First-principles data

| Formula | Symmetry | System | Method | Remark | Result | expt. |
|---|---|---|---|---|---|---|
| InCu$_{7}$O$_{4}$ | C2/m | +3.6% biaxial strain parallel to (001), zero out-of-plane strain | optB88-vdW | - | hole effective mass m$_{h}$* harmonically averaged over directions 1.501 m_0; E(ε) − E(0) 17.60 meV atom⁻¹; mean in-plane stress σ$_{∥}$ (positive = tensile) 5.011 GPa | - |
| RuAg$_{2}$ | Fm$\bar{3}$m | - | DFT-PBEsol | - | net magnetization 0.6 μ_B/atom | - |
| NbMnFe$_{4}$ | P$\bar{6}$m2 | +3% biaxial strain parallel to (0001), zero out-of-plane strain | PET-OMat-S (machine-learned potential) | - | E(ε) − E(0) 18.78 meV atom⁻¹; mean in-plane stress σ$_{∥}$ (positive = tensile) 7.770 GPa | - |
| rhombohedral BiFeO$_{3}$ | R3c | +2.4% biaxial strain parallel to (0001) | DFT-PBEsol | - | calculated minimum direct band gap 0.877 eV | - |
| Sr$_{3}$Zr$_{2}$SnO$_{9}$ | P4/mmm | pressure: 4 GPa | revPBE | - | hole effective mass m$_{h}$* harmonically averaged over directions 1.317 m_0 | - |
| α-Sr$_{3}$P$_{2}$O$_{8}$ | R$\bar{3}$m | under uniaxial strain of -1% in the [11$\bar{2}$0] direction | DFT-r2SCAN | - | average volume per atom 13 Å³/atom | unstrained Sr3P2O8 (R-3m): volume = 12.76 Å³/atom (300 K, diffraction) |
| rock salt SnTe | - | +1% biaxial strain parallel to (001) | WC | - | calculated bandgap energy 0.0 eV | unstrained SnTe (NaCl type, Fm-3m): band gap = 0.18 eV (300 K) |
| B$_{2}$NP | P3m1 | pressure: 3 GPa | GFN1-xTB (tight binding) | - | DOS within ~0.4 eV of E$_{F}$ 0.198 states/eV per atom | - |
| ordered Mg$_{0.2}$Zn$_{0.8}$O | R3m | - | DFT-PBEsol | - | electron band mass 0.17 m_0 | - |
| Sr$_{2}$ZrNbO$_{6}$ | P4/mmm | - | DFT-PBE | - | heat of formation -3.0 eV/atom | - |
| KHgBr$_{3}$ | R$\bar{3}$c | - | PBE+D4 | doubtful: the gap is so narrow that the bands may be inverted | electron band mass 0.38 m_0 | - |
| InCuO | P2/c | under uniaxial strain of +3% in the [100] direction | vdW-DF-cx | - | DOS within ~0.4 eV of E$_{F}$ 0.241 states/eV per atom | - |
| LuScO2Br2 | P4mm | -1.2% biaxial strain in the (001) plane | SevenNet-l3i5+D3(BJ) (machine-learned potential) | - | lowest zone-center optical phonon frequency (negative if imaginary) 51.53 1/cm | - |
| Pb$_{3}$Cr$_{2}$O$_{6}$ | R$\bar{3}$c | - | PBE+U | - | average volume per atom 15 Å³/atom | - |
| GeSi$_{2}$N$_{4}$ | Pm | - | PBE+D3 | - | hole effective mass m$_{h}$* harmonically averaged over directions 1.096 m_0 | - |
| AlB$_{4}$N$_{4}$P | R3m | -0.75% biaxial strain parallel to (0001) | GFN1-xTB (tight binding) | - | DOS within ~0.2 eV of E$_{F}$ 0.069 states/eV per atom; E(ε) − E(0) 1.448 meV atom⁻¹; mean in-plane stress σ$_{∥}$ (positive = tensile) -2.872 GPa | - |